DFT results

crystal & symmetry & functional & remark & V/N [A^3/atom] & measured \\
\hline
wurtzite HgTe & P6$_{3}$mc, #186 & PET-OMAD-S (machine-learned potential) & - & 35 & HgTe (F-43m): volume 33.85 Å³/atom (diffraction) \\
Pd$_{2}$Ge$_{2}$SeS & P2$_{1}$, #4 & DFT-PBEsol & - & 18 & - \\
Mg4Hf4CuAg3Zn4 & P-43m & PET-OMat-S (machine-learned potential) & - & 18 & - \\
Mg2CdZnO4 & P3m1 & MACE-MPA-0 (machine-learned potential) & - & 13 & - \\
HgIn4As4Se & R3m & DFT-r2SCAN & - & 29 & - \\
wurtzite InBi & - & DFT-PBEsol & - & 38 & InBi (P4/nmm): volume 29.88 Å³/atom (diffraction) \\
Mn$_{2}$GeO$_{4}$ & Pbam, #55 & DFT-PBEsol & not the ground state & 10 & - \\
CdTaNbO$_{6}$ & Cm, #8 & MACE-MPA-0 (machine-learned potential) & - & 14 & - \\
Sr4Pd3AuZn4 & Pm & r²SCAN+D3(BJ) & - & 22 & - \\
FeCo$_{4}$Sb$_{4}$ & I4/m, #87 & DFT-PBEsol & - & 17 & - \\
Co5Si3 & Cmmm & PET-OMat-S (machine-learned potential) & - & 11 & - \\
HfZrTi2N4 & P4mm & PET-MAD-S 1.6 (machine-learned potential) & - & 11 & - \\